Task: estimate the DD-PBE0 result for BeO [P42/mnm].
Answer: theoretical VBM–CBM gap 10.67 eV
Experiment gives BeO (wurtzite, P63mc) a band gap of 10.6 eV.

Q: What does DFT (LDA) give for In₂Ga₃AsBi₄ [#160] (lattice fixed to that of In₂Al₃AsBi₄)?
A: The N(E) within ~0.2 eV of EF is 0.152 states/eV per atom.

Q: What does DFT-HSE06 give for In4AlN5 [I-4m2]?
A: The theoretical VBM–CBM gap is 1.07 eV.

Task: estimate the DFT-r2SCAN result for TiAu₅ [#65].
Answer: N(E) within ~0.2 eV of EF 0.554 states/eV per atom, spin polarisation of the electronic states near the Fermi level 27.35 % and maximum local spin moment 0.829 μ_B

Task: estimate the DFT (LDA) result for Sc₂C [#227] (lattice fixed to that of Hf₂C).
Answer: N(E) within ~0.4 eV of EF 0.796 states/eV per atom

Task: estimate the DFT-r2SCAN result for SrMgCuZn [R3m].
Answer: basal-plane ρλ 11.50 10⁻¹⁶ Ω m² and ρ × λ parallel to the c axis 19.78 10⁻¹⁶ Ω m²

Q: What does r2SCAN+D3(BJ)-ATM give for Sc₃VO₄Br₄ [#42] (at 6 gigapascals)?
A: The net spin moment is 0.17 μ_B/atom.

Q: What does MS-B86bl give for ZrTiNi₄Si₄ [#65]?
A: The average volume per atom is 13.2 A^3/atom.

Task: estimate the PET-MAD-S 1.6 (machine-learned potential) result for PdPt₃Te₄ [#12].
Answer: largest normal-mode wavenumber at the simulation cell's Brillouin-zone center 159.3 cm⁻¹ and E_mix (ref. PdTe and PtTe, both P63/mmc) -3.484 meV/atom

Task: estimate the DFT-PBEsol result for SnO₂ [#61] (+1% (001) biaxial strain).
Answer: lowest zone-center optical phonon frequency (negative if imaginary) 81.83 cm⁻¹

Task: estimate the GAM result for Mn4STe3 [R3m] (remark: not the ground state).
Answer: net spin moment 2.50 μ_B/atom

Q: What does r2SCAN+D3(BJ) give for CuBC₄N₄ [#215] (-2.4% (111) biaxial strain)?
A: The average volume per atom is 15.3 A^3/atom.

Q: What does PET-OMat-S (machine-learned potential) give for Ta₂Nb₂MoP₅ [#187]?
A: The elastic stiffness constant C44 is 182.9 GPa, the ν (Hill average) is 0.239, the longitudinal wave speed cL in a polycrystal is 6.510 km s⁻¹, the speed of sound (shear waves, polycrystal) is 3.812 km s⁻¹ and the Debye temperature (elastic) is 502.1 K.

Task: estimate the DFT-PBEsol result for N₂H₈AtCl [#216] (at 6 gigapascals).
Answer: lowest zone-center optical phonon frequency (negative if imaginary) 113.1 cm⁻¹, direction-averaged optical dielectric constant 3.793, directionally averaged long-wavelength refractive index 1.948 and birefringence n∥ − n⊥ relative to the optic axis 0.000

Task: estimate the mBEEF result for TiTaNb₂C₂ [#156] (remark: doubtful: it includes the strain energy of another functional's geometry).
Answer: formation energy from the elements -0.57 eV/atom

Task: estimate the DFT-PBEsol result for CuPbAsO₄ [#2].
Answer: average volume per atom 15.1 A^3/atom